Simulation summary

MACE-MPA-0 (machine-learned potential) predicts that rock-salt lead sulfide (under biaxial strain of +0.75% in the (001) plane) has an average volume per atom of 27.6 Å³/atom. Measurements on unstrained PbS (Fm-3m) find a volume of 26.15 Å³/atom (diffraction). PBEsol predicts that hcp silver (P6₃/mmc) (under biaxial strain of -0.75% in the (112̄0) plane) has an average volume per atom of 16.6 Å³/atom. Experimentally, unstrained Ag (P63/mmc) has a volume of 17.81 Å³/atom (diffraction). GFN1-xTB (tight binding) predicts that TaW2MoS8 (P3m1) has an average volume per atom of 17.1 Å³/atom. PET-OMat-S (machine-learned potential) gives Al₄C₂Ge (R3m) (at 3 GPa) an average volume per atom of 14.0 Å³/atom. PBEsol gives GeSiO4 (P21) (-3% uniaxial strain along [100]) an average volume per atom of 14.4 Å³/atom. PBEsol predicts that TiZr₃N₂ (Pm) (under biaxial strain of -1.2% in the (010) plane) has an average volume per atom of 14.6 Å³/atom. PBEsol predicts that B3NP2 (Imm2) (+1% biaxial strain in the (100) plane) has an average volume per atom of 9.7 Å³/atom. revPBE predicts that body-centered cubic strontium has an average volume per atom of 57.2 Å³/atom. When Sr (Fm-3m) is measured, the volume is 56.32 Å³/atom (diffraction). PBE predicts that wurtzite cadmium sulfide (P6₃mc) has an average volume per atom of 26.0 Å³/atom. Experiment gives it a volume of 25.12 Å³/atom (diffraction). PBE+D3 predicts that silica (Ima2) (at 16 GPa) has an average volume per atom of 10.8 Å³/atom. Experimentally, SiO2 (P3221) at ambient pressure has a volume of 12.58 Å³/atom (298 K, diffraction). MACE-MPA-0 (machine-learned potential) predicts that ZnCdMg₂O₄ (Amm2) has an average volume per atom of 14.0 Å³/atom. LDA gives InCuBr3 (P21/c) an average volume per atom of 23.8 Å³/atom. PBEsol gives Y₃ScO₆ (P3̄m1) an average volume per atom of 14.4 Å³/atom. PET-OMat-S (machine-learned potential) gives Zn₅Mg₃S₇Se (P3m1) (under biaxial strain of -2% in the (112̄0) plane) an average volume per atom of 21.2 Å³/atom. PET-MAD-S 1.6 (machine-learned potential) gives HfWO4 (P4/mmm) an average volume per atom of 10.3 Å³/atom. PET-MAD-S 1.6 (machine-learned potential) predicts that Tl₂ClBr (P4mm) has an average volume per atom of 30.2 Å³/atom. MACE-MPA-0 (machine-learned potential) gives PtCoRuSi₆ (Cmmm) an average volume per atom of 14.8 Å³/atom. PBEsol predicts that Al₁₀WNb (P312) (under biaxial strain of -0.75% in the (0001) plane) has an average volume per atom of 15.4 Å³/atom. MACE-MPA-0 (machine-learned potential) gives Ta₄Zr₄SiCN₄ (C222) an average volume per atom of 14.0 Å³/atom. LDA gives NbRuN₂ (P2/m) an average volume per atom of 9.8 Å³/atom. PBE gives CdO (F-43m) an average volume per atom of 17.2 Å³/atom. In experiments on CdO (Fm-3m), the volume is 12.94 Å³/atom (diffraction). r2SCAN predicts that YGaIn₂N₄ (Pm) (uniaxial [001] strain of -1%) has an average volume per atom of 15.0 Å³/atom. PBE gives zinc-blende GaAs (F-43m) an average volume per atom of 23.7 Å³/atom. Experiment gives GaAs (F-43m) a volume of 22.59 Å³/atom (diffraction). PBE predicts that CaF2-type nickel disilicide has an average volume per atom of 13.5 Å³/atom. Measurements on it find a volume of 13.17 Å³/atom (diffraction).